SrSbPO6 (space group P312) was studied in r2SCAN, where its volume equals 12.7 Å3/atom.

MgAg2GeSe4 (space group I-4) was studied in r2SCAN+D3(BJ)-ATM, where its hole effective mass (harmonic mean over directions) equals 0.379 m0.

Within PBEsol, MgLaNi2Bi2 (space group P-3m1) is found to have a wavenumber of the lowest-lying optical phonon at the Brillouin zone centre (negative if imaginary) of 57.56 cm-1.

Within r2SCAN, K3TaSeTe3 (space group R3m) is found to have a wavenumber of the lowest-lying optical phonon at the Brillouin zone centre (negative if imaginary) of 46.54 cm-1, a relative permittivity ε_r (electronic contribution, averaged over directions) of 4.618 and a static refractive index n(0) averaged over directions of 2.149.

Within PBEsol, TeO2 (space group C2) (-1.5% biaxial strain in the (100) plane) (remark: doubtful: it relaxed to a cell whose proportions differ from the given one's by over 8%) is found to have a volume of 14.9 Å3/atom. Measurements on unstrained TeO2 (P41212) find a volume of 14.70 Å³/atom (diffraction).

Within PBEsol, Sn5Si7 (space group Cm) is found to have a shortest Si–X distance (X in the first shell) of 2.350 Å and a maximum first-shell bond length around silicon of 2.618 Å.

Rb2SnH6 (space group P-3m1) was studied in PBEsol, where its wavenumber of the lowest-lying optical phonon at the Brillouin zone centre (negative if imaginary) equals 72.82 cm-1.

Within HSE06+D3(BJ), Zr3SeTe5 (space group P3m1) is found to have a density of states within about 0.2 eV of the Fermi energy of 0.194 states/eV per atom, a Voigt–Reuss–Hill shear modulus of 30.76 GPa, a Young's modulus (Voigt–Reuss–Hill average) of 72.44 GPa, a C11 of 88.80 GPa, a C12 of 15.22 GPa and a C13 of 15.14 GPa.

Within HSE06, MnCuGa (space group P63/mmc) (+2.4% biaxial strain in the (11-20) plane) is found to have a calculated energy gap of 0.00 eV.

Al2CO (space group R-3m) (+1% biaxial strain in the (11-20) plane) was studied in PBEsol, where its volume equals 10.1 Å3/atom.

Within r2SCAN, PtAg3 (space group Pm-3m) (at 4 GPa) (remark: doubtful) is found to have a density of states within about 0.2 eV of the Fermi energy of 0.255 states/eV per atom.

NbMoCN (space group R3m) (at 10 GPa) was studied in HSE06, where its wavenumber of the lowest-lying optical phonon at the Brillouin zone centre (negative if imaginary) equals 180.6 cm-1.